Au5MgSr (#119), (100)-oriented surface, 3.6 Å film / DFT (PBEsol) / work function: 4.8 eV
TaNi2Al, (110) film, about 13 Å thick, with Fe for the outermost Ni / DFT (r2SCAN) / density of states within about 0.2 eV of the Fermi level: 0.649 states/eV per atom / spin polarisation near the Fermi level: -27.31 % / largest spin moment on one atom: 2.190 μB
S6Sn2Zr (#162) / r2SCAN+D3(BJ) / mean electron mass: 0.54 m_e
W, Re substitutional, 1 in 32 / DFT (PBEsol) / density of states within about 0.4 eV of the Fermi level: 0.566 states/eV per atom
CaIr2Ti2 (#139), (100)-oriented surface, 4.2 Å film / hybrid DFT (HSE06) / work function: 3.3 eV
CoFe (P4mm) / DFT-LDA / density of states within about 0.4 eV of the Fermi level: 0.808 states/eV per atom / spin polarisation near the Fermi level: -62.09 % / largest spin moment on one atom: 2.849 μB; vs lab value: Fe0.5Co0.5 (alloy): ordered moment = 2.9 μB (for Fe, neutron diffraction)
BeHgS2 (#160), (11-20)-oriented surface, 5.6 Å film / hybrid DFT (HSE06) / theoretical band gap: 2.7 eV
Ag5Ga4 (#139) / MS1 / density of states within about 0.2 eV of the Fermi level: 0.295 states/eV per atom
Sc3IrRh2Sn3 (P-62m), (10-10) surface, 19.2 Å film / DFT-LDA (remark: doubtful: it includes the strain energy of another functional's geometry) / surface energy: 1.7 J/m2
GeN2SiV4 (#187), (11-20)-oriented surface, 7.3 Å film / hybrid DFT (HSE06) (remark: doubtful: it includes the strain energy of another functional's geometry) / surface energy: 1.9 J/m2
SnGe2 (Imma), (110) surface, 11.9 Å film, hydrogen-capped / HSEsol (remark: doubtful: this k-mesh is coarse for a metal) / ionization energy: 4.8 eV
AsGa7P4Sb2 (#8) / hybrid DFT (HSE06) / theoretical widest gap near the Fermi level: 1.190 eV / theoretical gap between filled and empty levels: 1.190 eV
MgYNiCu (F-43m) / hybrid DFT (HSE06) / density of states within about 0.4 eV of the Fermi level: 0.548 states/eV per atom
BiTi3 (#140), (100)-oriented surface, 10.7 Å film / DFT (r2SCAN) / surface energy: 1.2 J/m2
Cs2AgIrCl6 (Fm-3m) / DFT (PBEsol) / bulk modulus: 37 GPa
Nb2Ta3W5 (#10), neutral antisite Nb on the W sublattice (next to 2 Nb, 2 Ta and 4 W), 40-atom cell / HISS / density of states within about 0.4 eV of the Fermi level: 0.683 states/eV per atom
Pt2AuAg8 (C2/m), (100) surface, 21.0 Å film / EAM (force field) / surface energy: 2.0 J/m2
rock-salt ZrN (Fm-3m) / PET-OMAD-S (machine-learned potential) / volume: 12 Å³/atom; vs lab value: volume = 11.99 Å³/atom (diffraction)
CdLi2SiTe4 (#121) / DFT-LDA (remark: doubtful) / mean electron mass: 0.15 m_e
Cs2SeTe2 (Cmc21) / DFT (r2SCAN) / hole mass (harmonic mean over directions): 2.030 m_e
NiO6Pb2Pt (#146), neutral Pb vacancy defect (site 1 of 2), 40-atom cell / DFT (PBEsol) (remark: not the ground state) / density of states within about 0.4 eV of the Fermi level: 0.413 states/eV per atom / spin polarisation near the Fermi level: -7.49 % / net spin moment of the cell: 6.844 μB / largest spin moment on one atom: 1.334 μB
CaPt3B (Pm), neutral B interstitial, 30-atom cell / HSE03 / density of states within about 0.4 eV of the Fermi level: 0.217 states/eV per atom
MnP-type WP (Pnma), (010) surface, 6.5 Å film / DFT (r2SCAN) / surface energy: 2.1 J/m2
Hf4SSeTe6 (Pm), In substituting for Hf (site 2 of 4), 25% In / r2SCAN+D3(BJ) / lattice constant a: 6.613 Å / lattice constant b: 3.884 Å / mean distance from the doped site to its 6 nearest neighbours: 2.926 Å / change in volume per atom: 2.434 %